First-principles data

DFT-r2SCAN gives a dilute Cu solute in Zr4HfN (C2/c) a heat of solution of Cu of 1.61 eV, a heat of solution of Cu at saturation of 2.19 eV, a change of volume by one atom of Cu of -8.9 Å³ and an excess of the heat at saturation over that from the element of 0.57 eV.
DFT-HSE06 gives W17TiEuS35 (P3m1) a calculated band gap of 0.07 eV.
DFT-r2SCAN gives the (113) surface of CaPd2Ga2 (P4/nmm) a surface energy of 1.08 J/m².
DFT-r2SCAN gives ZrHf3O6 (Cmm2) a bulk modulus of 257 GPa.
DFT-r2SCAN gives AcLi6Sb3 (R-3m) a bulk modulus of 38 GPa.
DFT-r2SCAN predicts that Nb16CsC8P4Se8 (P-6m2) has a shear modulus of 30 GPa and a Young's modulus of 76 GPa.
r2SCAN+rVV10 gives Bi4Si3S12 (I-43d) a bulk modulus of 29 GPa.
r2SCAN+rVV10 predicts that NaHfTa4Bi (P4/nmm) has a density of 12.40 g/cm³, an energy above competing phases of 98 meV/atom, a cohesive energy of 6.31 eV/atom and a states at Fermi level of 0.88 per eV per atom.
r2SCAN+rVV10 gives YBi12Cu6O14Se6 (P4mm) a net moment of 0.00 μB per atom.
DFT-PBEsol predicts that the (01-12) surface of WZr15O9N16 (R3) has a surface energy of 1.91 J/m².
DFT-r2SCAN predicts that Mg3ZnInGa7Te16 (P-4) has a density of 5.05 g/cm³, an energy above competing phases of 6 meV/atom and a cohesive energy of 2.89 eV/atom.
DFT-r2SCAN predicts that the (210) surface of antiperovskite La3AlN (Pm-3m) has a work function of 2.62 eV.
DFT-r2SCAN predicts that Ru4ScP2 (P4_2/mnm) has a net moment of 0.00 μB per atom.
Measurements on Ca2Sb2O7 (Imma) find a bulk modulus of 154.6 GPa (295 K, high-pressure X-ray diffraction to 9.23 GPa). r2SCAN+U predicts that Ca2Sb2O7 (Fd-3m) has a bulk modulus of 164 GPa.
r2SCANh gives Hf22UMgO24N16 (Pm) a volume of 13.9 Å³ per atom.
DFT-r2SCAN gives the (001) surface of Ru2Ni8PrLa (Pmm2) a surface energy of 1.59 J/m².